Computed values

We ran r2SCAN on Rb$_{3}$KI$_{8}$ in Cm, no. 8 and found that its bulk elastic modulus is 9 GPa. When Ni$_{3}$PtN in Pm$\bar{3}$m, no. 221 is calculated with HSE06, the bulk elastic modulus is 235 GPa. When MnVCo$_{6}$Al$_{4}$ in I4/mmm, no. 139 is calculated with PET-OMat-S (machine-learned potential), the bulk elastic modulus is 175 GPa. We ran MACE-MPA-0 (machine-learned potential) on Zn$_{3}$Al in P$\bar{6}$m2, no. 187 (remark: doubtful: the cell is unstable against strain in DFT) and found that its bulk elastic modulus is 67 GPa. We ran HSE06 on Ni4CuAgAl2 in Cmmm and found that its bulk elastic modulus is 165 GPa. When Ta$_{2}$WRh in Fm$\bar{3}$m, no. 225 is calculated with LDA, the bulk elastic modulus is 276 GPa. We ran PBEsol on KBeP in P$\bar{6}$m2, no. 187 and found that its bulk elastic modulus is 48 GPa. When In$_{3}$AlAs$_{3}$Sb in R3m, no. 160 is calculated with PET-MAD-S 1.6 (machine-learned potential), the bulk elastic modulus is 54 GPa. We ran PET-OMAD-S (machine-learned potential) on BeCdSi2As4 in I-4 and found that its bulk elastic modulus is 71 GPa. When SrOsRuO$_{6}$ in P312, no. 149 is calculated with PBEsol, the bulk elastic modulus is 100 GPa. We ran PET-OMAD-S (machine-learned potential) on TiAl in P$\bar{6}$m2, no. 187 and found that its bulk elastic modulus is 87 GPa. In experiments on TiAl (γ, P4/mmm), the bulk modulus is 110 GPa (298 K). When CsBr in P6$_{3}$/mmc, no. 194 (initial symmetry P63/mmc) is calculated with PET-OMAD-S (machine-learned potential), the bulk elastic modulus is 12 GPa. As measured, CsBr (Pm-3m) has a bulk modulus of 15.8 GPa (295 K, average of room-temperature measurements in Landolt-Börnstein).